According to DFT (r2SCAN), iron palladium (P4/mmm, tetragonal) has a formation energy from the elements of -0.09 eV atom⁻¹.
At the r²SCAN+rVV10 level, Sr₃Sn₄As₄ (C2/m, monoclinic) shows a magnetic moment of 0.00 μB per atom.
According to DFT (r2SCAN), Ti₇WSnO (C222₁, orthorhombic) has a formation energy from the elements of -0.67 eV atom⁻¹.
According to r²SCAN+rVV10, Sc₂ZrN₂(101̄1) (P3̄m1, trigonal) has a vacuum work function of 3.00 eV.
At the DFT (r2SCAN) level, Pt3CuAg2 (P-3m1) shows a crystal density of 15.72 g/cm^3, an energy relative to competing phases of 5 meV per atom, an atomisation energy per atom of 4.56 eV atom⁻¹ and a Fermi-level density of states of 0.38 per eV per atom.
At the DFT (r2SCAN) level, MgCu₃(011̄2) (R3m, rhombohedral) shows a γ_surf of 1.41 J m⁻².
At the r²SCAN+rVV10 level, MgScInS₄(210) (P4₁22, tetragonal) shows a γ_surf of 0.74 J m⁻².
At the r²SCAN+D4 level, Fr₃SbTe₃ (P2₁3, cubic) shows a crystal density of 5.24 g/cm^3 and an energy relative to competing phases of -52 meV per atom.
According to DFT (r2SCAN), La₃Nb₃O₁₁ (Pnnn, orthorhombic) has an average volume per atom of 13.1 Å³/atom.
At the DFT (r2SCAN) level, WAl₆ (Cmcm, orthorhombic) shows a crystal density of 4.90 g/cm^3, an energy relative to competing phases of 125 meV per atom, an atomisation energy per atom of 4.25 eV atom⁻¹ and a Fermi-level density of states of 0.36 per eV per atom.
At the DFT (r2SCAN) level, Ti4TaGe3 (I4/mcm) shows a modulus of rigidity of 75 GPa and a Young modulus of 192 GPa.
According to r²SCAN+rVV10, Ba₅Sn₃O (I4/mcm, tetragonal) has an average volume per atom of 37.9 Å³/atom.
At the DFT (r2SCAN) level, BiW₂Se₃SBr₂Cl(113̄) (C2, monoclinic) (remark: may be polar) shows a γ_surf of 0.40 J m⁻².
According to DFT (r2SCAN), Na2CoN (P-3m1) (elements: metals) has a lowest energy change on exchanging the positions of two dissimilar atoms of 2.63 eV.
At the DFT (r2SCAN) level, the (101) surface of ScGeO (P4/nmm) shows a r2SCAN molecular adsorption energy of NH₃ of -0.96 eV.
According to DFT (r2SCAN), Li₂CaMo₆Se₈ (P1̄, triclinic) has a magnetic moment of 0.00 μB per atom.
At the DFT (r2SCAN) level, the Oᵢ defect in titanium monoantimonide (P2₁3, cubic) shows a binding energy (BE) of one additional O atom of 2.50 eV, an effective volume of one added oxygen atom of 11.9 Å^3 and a change in total magnetic moment of the cell on adding one O atom of 0.00 Bohr magnetons.
As measured, GaTe (P63/mmc) has a smallest direct gap of 1.45 eV (film, optical transmission). At the hybrid DFT (HSE06) level, beta-gallium telluride shows a theoretical E_gap of 1.35 eV.
According to RPBE, Fe₄Sb₅Te₃(100) (P1, triclinic) (slab: large) has a ΔE_ads(COOH) at the RPBE level of -0.07 eV, a ΔE_ads(HCOO) at the RPBE level of -0.69 eV and an E_ads(COOH) − E_ads(HCOO) (RPBE) of 0.61 eV.
At the DFT (r2SCAN) level, RbF·H₂O (C2/m, monoclinic) shows a crystal density of 2.80 g/cm^3, an energy relative to competing phases of 12 meV per atom and an atomisation energy per atom of 3.62 eV atom⁻¹.
According to a learned potential, on a structure that the potential relaxed and DFT didn't, CuZnSiBO5 (I-4) has a volume after relaxation with a machine-learning interatomic potential instead of DFT of 14.38 Å³/atom, a MLIP formation energy (MLIP-relaxed structure, no DFT relaxation) of -2.235 eV atom⁻¹ and a MLIP energy above competing phases (MLIP-relaxed structure, no DFT relaxation) of 114 meV per atom.
According to r²SCAN+rVV10, BiRh₃Te₂(100) (Cmcm, orthorhombic) (remark: perhaps lowered by a distortion) has a γ_surf of 0.80 J m⁻².
At the r²SCAN+rVV10 level, NaCaSn₃GeAs₄ (R3̄m, rhombohedral) shows an average volume per atom of 25.3 Å³/atom.
At the r²SCAN+U level, La3Fe2CrO9 (I212121) shows a bulk modulus B_0 of 182 GPa.